DFT results

HSE06+D3(BJ) predicts that NbW3S5Te3 (P3m1) has an electronic density of states near the Fermi level (within about 0.4 eV) of 0.232 states/eV per atom.
HISS predicts that the (010) surface of Zr2TiGeO8 (Imm2) (9.9 Å film) (remark: doubtful: it includes the strain energy of another functional's geometry) has a surface energy of 0.89 J m-2.
PET-MAD-S 1.6 (machine-learned potential) gives Ta5W4Pd (P4/mmm) a polycrystalline shear modulus in the Voigt-Reuss-Hill approximation of 62.77 GPa, a Hill-averaged Young's modulus of 169.4 GPa, an elastic stiffness constant C11 of 263.4 GPa, an elastic stiffness constant C12 of 163.5 GPa, an elastic stiffness constant C13 of 151.2 GPa and an elastic stiffness constant C33 of 236.8 GPa.
DFT-r2SCAN gives a (100)-oriented Ni₅Pd₂Co₂ surface (C2/m) (20.5 Å slab) an electronic density of states near the Fermi level (within about 0.2 eV) of 0.919 states/eV per atom, a degree of spin polarisation around E_F of -68.79 % and a maximum site-projected spin moment of 2.208 μB.
DFT-r2SCAN predicts that tellurium-site chlorine in a sheet of zirconium monotelluride (1 of 18 replaced) has a calculated HOMO-LUMO gap of 0.000 eV.
TASK predicts that a (112̄0)-oriented MgCa₂O₃ surface (P3̄m1) (6.5 Å slab) (remark: doubtful) has a calculated smallest direct gap of 3.565 eV.
DFT-r2SCAN predicts that rhodium-site silver (8-fold site) in Zn₄NiRh₃ (P4/mmm) (1 of 12 replaced) (remark: doubtful) has an electronic density of states near the Fermi level (within about 0.4 eV) of 0.474 states/eV per atom.
PBEsol+SOC predicts that Ba2UMnO6 (Fm-3m) has a net magnetic moment μ of 0.49 μB/atom.
EV93 gives a (110)-oriented YLiS₂ surface (I4₁/amd) (9.5 Å slab) an electron affinity of 2.52 eV.
DFT-HSE06 gives tantalum-site molybdenum in beta-ditantalum nitride (1 of 18 replaced) an electronic density of states near the Fermi level (within about 0.4 eV) of 0.295 states/eV per atom.
DFT-r2SCAN predicts that a (112̄0)-oriented HfTeH₂ surface (R3m) (7.1 Å slab) has an electron affinity of 3.83 eV.
PET-OMat-S (machine-learned potential) gives CrB-type manganese monoboride an average volume per atom of 8.3 Å3/atom. In the lab, MnB (Pnma) shows a volume of 8.58 Å³/atom (diffraction).
DFT-r2SCAN predicts that a neutral Au-on-Pd antisite (site 1 of 5) in Pd12Au3Bi (P4/mmm) (32-atom cell, from the pure elements) has a ΔE_f of -0.14 eV.
DFT-HSE06 predicts that BiZnBa₂Sb (Cmc2₁) has an average volume per atom of 37.6 Å3/atom.
DFT-HSE06 predicts that the (001) surface of YAu2 (I4/mmm) (13.4 Å film) has an electronic density of states near the Fermi level (within about 0.2 eV) of 0.535 states/eV per atom.
DFT-HSE06 predicts that a (101̄0)-oriented SiSn surface (P3̄m1) (3.7 Å layer with hydrogen surface passivation) has an electron affinity of 3.01 eV.